When unstrained CuAlS2 (I-42d) is measured, the hole mass is 1.1 m_e (single crystal, heavy holes, topmost valence band V1, from exciton translation mass 1.0-1.3, exciton reflectivity analysis). Within PBE, CuAlS2 (copper aluminum sulfide) [I-42d] (constrained to the CuAlSe2 lattice) is found to have a hole effective mass m_h* harmonically averaged over directions of 0.738 m_0. Within PBEsol, La2RuAlO6 (lanthanum ruthenium aluminum oxide) [P4/mmm] (at 3 gigapascals) is found to have a density of states within about 0.2 eV of the Fermi energy of 0.348 states/eV per atom and an electron spin polarization in an energy window around E_F of -4.12 %. ordered TiRuAs0.5P0.5 [P-6] was studied in LDA, where its mass density equals 8.077 g/cc, its average distance from each atom to its closest neighbor equals 2.428 angstrom, its unit-cell edge length a equals 6.212 angstrom, its cell parameter along the c axis equals 7.451 angstrom and its mean bond length between the Ti site and its 15 nearest neighbours equals 2.886 angstrom. Within PBE+U, Sr2Mn2VF12 [P-1] is found to have a largest atomic spin magnetic moment of 4.660 Bohr magnetons. Within GFN1-xTB (tight binding), Ti2V3MoN6 (titanium vanadium molybdenum nitride) [P3m1] (remark: doubtful: it relaxed to a cell whose proportions differ from the given one's by over 8%) is found to have a bulk modulus B_0 of 205 GPa. Within PBEsol, ordered In0.2Ga0.4Al0.4As [I-4m2] ((001)-plane biaxial strain: +3%) (remark: doubtful: the gap is so narrow that the bands may be inverted) is found to have a hole effective mass m_h* harmonically averaged over directions of 0.066 m_0. In experiments on In2O3 (R-3c), the band gap is 3.0 eV (corundum type, approximate). Within HSE06@PBE, corundum-type In2O3 [R-3c] is found to have a calculated bandgap of 2.40 eV. Sr2ZrSnO6 (strontium zirconium tin oxide) [P4/mmm] was studied in HSE06@PBE, where its calculated bandgap equals 4.39 eV. Sr3HfMn2O9 [P4/mmm] was studied in CHGNet 0.3.0 (machine-learned potential) (remark: not the ground state; without LO-TO splitting), where its highest Γ-point phonon frequency equals 679 cm^-1. ordered CoGe0.25Si0.75 [P2_1] (under uniaxial strain of +1.5% in the [001] direction) was studied in GFN1-xTB (tight binding), where its strain energy equals 1.457 meV atom⁻¹ and its σ (uniaxial, tension positive) equals 2.637 GPa. Within r²SCAN+rVV10, B2NP [P-6m2] (at 4.5 gigapascals) is found to have a m_e* of 0.11 m_0. SnSi3O8 [Immm] (-3% biaxial strain in the (010) plane) was studied in PBEsol, where its calculated direct gap E_g,dir equals 4.223 eV. Pb2CuCdO4 [P4/mmm] was studied in MACE-MPA-0 (machine-learned potential), where its formation energy from the elements equals -0.89 eV per atom. ordered Si0.5Ge0.5 [P3m1] was studied in GFN1-xTB (tight binding), where its bulk modulus B_0 equals 77 GPa. Pb3ZnS2Se2 [I4/mmm] was studied in LAK (remark: doubtful: it includes the strain energy of another functional's geometry), where its formation energy from the elements equals -0.62 eV per atom. Within PET-OMat-S (machine-learned potential), ordered Cd0.5Zn0.5SiO3 [R3] ((0001)-plane biaxial strain: +1.5%) is found to have an average volume per atom of 10.9 A^3/atom. NaOH [Pbcm] (-0.75% biaxial strain in the (010) plane) was studied in LDA (remark: doubtful: it relaxed to a cell whose proportions differ from the given one's by over 8%), where its calculated bandgap equals 3.97 eV. Within PBEsol, IrCo7Si4 (iridium cobalt silicide) [Pmm2] is found to have a magnetic moment of 0.07 μ_B/atom. Within PBE+D3(BJ), η-AuSn4 [Ccce] ((001)-plane biaxial strain: -2.25%) is found to have a density of states within about 0.2 eV of the Fermi energy of 0.452 states/eV per atom and an average in-plane stress (tensile positive) of -2.365 GPa. Measurements on unstrained PtPb4 (P4/nbm) find a volume of 26.55 Å³/atom (diffraction). Within EAM (force field), the Pt-Pb compound PtPb4 [P4/nbm] ((100)-plane biaxial strain: -0.75%) is found to have an average volume per atom of 29.0 A^3/atom. ordered GeS1.25Se0.75 [Cm] was studied in PBEsol, where its average volume per atom equals 20.2 A^3/atom. Within PBEsol, ordered In0.375Al0.625N [P3m1] (under uniaxial strain of +1.5% in the [0001] direction) is found to have a mean transverse strain ε_trans of -0.366 %. Al2NP [P3m1] ((0001)-plane biaxial strain: +2%) was studied in r²SCAN, where its lowest Γ-point phonon frequency excluding acoustic modes (imaginary reported as negative) equals 157.9 cm^-1. Experiment gives Sc2O3 (Ia-3) a volume of 11.96 Å³/atom (diffraction). Sc2O3 [R-3c] was studied in MACE-MPA-0 (machine-learned potential), where its average volume per atom equals 12.0 A^3/atom. Within LDA, the Fe-Co-Pt compound Fe2CoPt [Pmmm] is found to have a magnetic moment of 1.65 μ_B/atom. Within PBE, AgSbSeTe [P3m1] ((0001)-plane biaxial strain: -2%) is found to have a strain energy of 5.259 meV atom⁻¹ and an average in-plane stress (tensile positive) of -1.589 GPa. Within LDA, PbGeF2I2 [R-3m] (remark: doubtful: it includes the strain energy of another functional's geometry) is found to have a formation energy from the elements of -1.33 eV per atom. CrTaNb4N6 (chromium tantalum niobium nitride) [P3m1] was studied in LDA (remark: doubtful: it includes the strain energy of another functional's geometry), where its formation energy from the elements equals -1.38 eV per atom. InAlSb2 [P3m1] (+1.5% uniaxial strain along [11-20], other dimensions held) was studied in HSE06@PBE, where its calculated direct gap E_g,dir equals 0.869 eV. Within PBE+D3(BJ), ordered Mo0.5W0.5S2 [P-6m2] is found to have an average volume per atom of 17.3 A^3/atom. GdGaAl2O6 (gadolinium gallium aluminum oxide) [Cm] was studied in PBEsol+U, where its largest atomic spin magnetic moment equals 6.855 Bohr magnetons. ordered Ga0.5Al0.5Sb [R3m] (shear strain of +3.38% between the [1-100] and [11-20] directions) was studied in CHGNet 0.3.0+D3(BJ) (machine-learned potential), where its strain energy equals 0.531 meV atom⁻¹ and its shear stress equals 0.168 GPa.